DFT results

AgYSSe (space group R3m) by r2SCAN -> average volume per atom 22.7 Å3/atom
Mg₂CdSeTe₂ (space group I4̄m2) by r2SCAN -> average volume per atom 31.6 Å3/atom
Cs₆OS₂ (space group P3̄m1) by PBEsol -> average volume per atom 34.8 Å3/atom
Be2CdZnSe4 (space group R3m) by PBEsol -> average volume per atom 20.8 Å3/atom
Nb₂Ta₂AsN₃ (space group Pmm2), +0.8% biaxial strain in the (001) plane by BEEF-vdW -> average volume per atom 12.8 Å3/atom
CaCN₂ (space group P6₃/mmc) by PET-MAD-S 1.6 (machine-learned potential) -> average volume per atom 14.6 Å3/atom; vs expt.: CaCN2 (R-3m): volume 14.54 Å³/atom (diffraction)
Rh₅Ti (space group Cmmm), +1% uniaxial strain along [001] by r2SCAN -> average volume per atom 13.9 Å3/atom
vacancy-ordered double perovskite PdRb₂Br₆ by PBEsol -> average volume per atom 30.5 Å3/atom; vs expt.: volume 27.94 Å³/atom (diffraction)
TaLuGe₄ (space group Amm2) by r2SCAN -> average volume per atom 18.0 Å3/atom
InBN2 (space group P-4m2) by LDA -> average volume per atom 9.8 Å3/atom
InGeS3 (space group C2/m), -1% biaxial strain in the (001) plane by LDA -> average volume per atom 21.3 Å3/atom
Cd₃Mg₂Se₃Te₂ (space group R3m), -3.6% uniaxial strain along [0001] by SevenNet-0 (machine-learned potential) -> average volume per atom 30.8 Å3/atom